Compound & Space group & System & experimental value & Theory & Remark & V/N [Å³ per atom] \\
\hline
Ru$_{2}$GeSi & P2$_{1}$, no. 4 & -0.8% uniaxial deformation along [001] & - & PET-OMAD-S (machine-learned potential) & - & 13.4 \\
2H-WSe2 & P63/mmc & -1.2% uniaxial strain along [0001] & unstrained WSe2 (P63/mmc): volume 20.15 Å³/atom (diffraction) & PBE+D3(BJ) & - & 19.7 \\
RuPdSi4 & R-3m & -1% biaxial strain in the (0001) plane & - & MACE-MPA-0 (machine-learned potential) & doubtful: it relaxed to a cell whose proportions differ from the given one's by over 8% & 15.8 \\
VTiTa$_{2}$C$_{4}$ & P2/m, no. 10 & under biaxial strain of -2% in the (010) plane & - & DFT (PBEsol) & - & 9.9 \\
Zn$_{3}$MgO$_{4}$ & P3m1, no. 156 & - & - & PET-OMAD-S+D3(BJ) (machine-learned potential) & - & 11.6 \\
GeO$_{2}$ & I4$_{1}$/amd, no. 141 & - & GeO2 (P42/mnm): volume 9.23 Å³/atom (diffraction) & SevenNet-0+D3(BJ) (machine-learned potential) & - & 10.6 \\
CoRu3 & P-6m2 & - & - & MACE-MPA-0 (machine-learned potential) & - & 13.3 \\
Ni$_{6}$WTa & P$\bar{6}$m2, no. 187 & - & - & PET-OMat-S (machine-learned potential) & - & 12.1 \\
Ge$_{2}$BiInTe$_{5}$ & R3m, no. 160 & - & - & rev-vdW-DF2 & - & 30.7 \\
wurtzite GaAs & - & - & GaAs (F-43m): volume 22.59 Å³/atom (diffraction) & DFT-LDA & - & 22.5 \\
Cu$_{6}$MgO$_{7}$ & C2/m, no. 12 & - & - & DFT-LDA & doubtful & 8.9 \\
SnZn$_{2}$SiO$_{6}$ & P2$_{1}$/c, no. 14 & - & - & rigid-ion Morse (force field) & - & 9.7 \\